Compound	Space group	Functional	Result	lab value
F2 K1 Nb1 O2	Pbcm, No. 57	r2SCANh	optical dielectric constant 3.03; lowest zone-center optical phonon frequency 26 cm⁻¹; frequency of the highest optical mode at the Γ point (LO–TO splitting included) 916 cm⁻¹	-
Bi1 Ca1 Fe1 O6 Ti1	R3, No. 146	HSE06, on the structure from r2SCAN+U	optical dielectric constant 5.68	-
Al3 Ge1 Mg1 N5	C222$_{1}$, No. 20	r²SCAN	optical dielectric constant 4.45; lowest zone-center optical phonon frequency 174 cm⁻¹; frequency of the highest optical mode at the Γ point (LO–TO splitting included) 865 cm⁻¹	-
Cr1 Nb1 O4	C2/m, No. 12	PBEsol+U	optical dielectric constant 5.49; lowest zone-center optical phonon frequency 106 cm⁻¹; frequency of the highest optical mode at the Γ point (LO–TO splitting included) 974 cm⁻¹; static birefringence Δn(0) 1.20; lowest IR-active phonon frequency 173 cm⁻¹	-
Ca1 Mg2 P2	P$\bar{3}$m1, No. 164	r2SCANh	optical dielectric constant 6.71; lowest zone-center optical phonon frequency 169 cm⁻¹; frequency of the highest optical mode at the Γ point (LO–TO splitting included) 405 cm⁻¹	-
Ba1 Mg1 S3 Zn1	Pmn2$_{1}$, No. 31	r²SCAN	optical dielectric constant 4.57; lowest zone-center optical phonon frequency 47 cm⁻¹; frequency of the highest optical mode at the Γ point (LO–TO splitting included) 416 cm⁻¹	-
O12 Sc6 W1	R$\bar{3}$, No. 148	r²SCAN	optical dielectric constant 4.96; lowest zone-center optical phonon frequency 154 cm⁻¹; frequency of the highest optical mode at the Γ point (LO–TO splitting included) 835 cm⁻¹	-
B1 Cu1 F5	C2/m, No. 12	HSE06, on the structure from r2SCAN+U+rVV10	optical dielectric constant 1.93	-
WO3	P2/c	r²SCAN	optical dielectric constant 5.23; lowest zone-center optical phonon frequency 46 cm⁻¹; frequency of the highest optical mode at the Γ point (LO–TO splitting included) 1075 cm⁻¹; mean polar phonon frequency 119 cm⁻¹	WO3 (P21/c): electronic permittivity 5 (300 K)
As1 Nd1 Se1	Pnma, No. 62	r²SCAN	optical dielectric constant 13.60	-
Ba1 In4 Se7	Pc, No. 7	HSEsol	optical dielectric constant 6.01; lowest zone-center optical phonon frequency 23 cm⁻¹; frequency of the highest optical mode at the Γ point (LO–TO splitting included) 254 cm⁻¹	-
Bi3 K3 O18 Ti4 V2	P2, No. 3	HSE06, on the structure from r2SCAN	optical dielectric constant 4.58	-
3C-SiC	-	r²SCAN	optical dielectric constant 6.52; lowest zone-center optical phonon frequency 799 cm⁻¹; frequency of the highest optical mode at the Γ point (LO–TO splitting included) 979 cm⁻¹; mean polar phonon frequency 799 cm⁻¹	electronic permittivity 6.52
La2 Mg1 O4	P4$_{2}$/ncm, No. 138	r²SCAN	optical dielectric constant 4.45; lowest zone-center optical phonon frequency 76 cm⁻¹; frequency of the highest optical mode at the Γ point (LO–TO splitting included) 697 cm⁻¹; mean polar phonon frequency 189 cm⁻¹	-
Ca1 Cu1 N5 Ta2 Zn1	Cc, No. 9	HSE	optical dielectric constant 6.09; lowest zone-center optical phonon frequency 34 cm⁻¹; frequency of the highest optical mode at the Γ point (LO–TO splitting included) 903 cm⁻¹	-
Fe1 O6 Ta2	P4$_{2}$/mnm, No. 136	HSE06, on the structure from r2SCAN+U	optical dielectric constant 4.86	-
Mn1 O6 V2	P4$_{2}$/mnm, No. 136	HSE06, on the structure from r2SCAN+U	optical dielectric constant 8.43	-
B4 Na2 O7	I4$_{1}$cd, No. 110	r²SCAN	optical dielectric constant 2.41; lowest zone-center optical phonon frequency 55 cm⁻¹; frequency of the highest optical mode at the Γ point (LO–TO splitting included) 1476 cm⁻¹; mean polar phonon frequency 162 cm⁻¹	-
Ca2 Fe4 Gd1 Na1 O24 Ti8	Pmm2, No. 25	HSE06, on the structure from r2SCAN+U	optical dielectric constant 5.54	-
Ga1 O4 V1	P$\bar{1}$, No. 2	r²SCAN	optical dielectric constant 6.18; lowest zone-center optical phonon frequency 123 cm⁻¹; frequency of the highest optical mode at the Γ point (LO–TO splitting included) 886 cm⁻¹	-
B2 Ba2 O6 Sr1	C2/c, No. 15	r2SCAN0	optical dielectric constant 2.84; lowest zone-center optical phonon frequency 38 cm⁻¹; frequency of the highest optical mode at the Γ point (LO–TO splitting included) 1379 cm⁻¹	-
Ca1 Nb1 O6 Ta1	P3, No. 143	r2SCANh	optical dielectric constant 3.89; lowest zone-center optical phonon frequency 88 cm⁻¹; frequency of the highest optical mode at the Γ point (LO–TO splitting included) 801 cm⁻¹	-
Cs2 Hf3 O8	P2$_{1}$/m, No. 11	r2SCAN0	optical dielectric constant 2.95; lowest zone-center optical phonon frequency 42 cm⁻¹; frequency of the highest optical mode at the Γ point (LO–TO splitting included) 996 cm⁻¹	-
Al7 O23 P5	P1, No. 1	r²SCAN	optical dielectric constant 2.26; lowest zone-center optical phonon frequency 31 cm⁻¹; frequency of the highest optical mode at the Γ point (LO–TO splitting included) 1281 cm⁻¹	-